KLiS (P4/nmm) by r2SCAN+rVV10 -> cell volume per atom 21.2 Å3/atom
Na2ZnRhO4 (P2/m) by r²SCAN -> cell volume per atom 10.7 Å3/atom
NbIrSi (Pnma) by r²SCAN -> cell volume per atom 14.8 Å3/atom [lab value: volume 14.76 Å³/atom (diffraction)]
Sc4RhTe (Pnma) by r2SCAN+rVV10 -> cell volume per atom 21.3 Å3/atom
Cu2HgGeTe2S2 (C2) by r²SCAN -> cell volume per atom 24.0 Å3/atom
LaTeF (P63/mmc) by r²SCAN -> cell volume per atom 24.3 Å3/atom
Sc3SeS2 (P-3m1), no spin by r²SCAN -> cell volume per atom 18.6 Å3/atom
BaAu3Zn2 (P6/mmm) by r²SCAN -> cell volume per atom 21.2 Å3/atom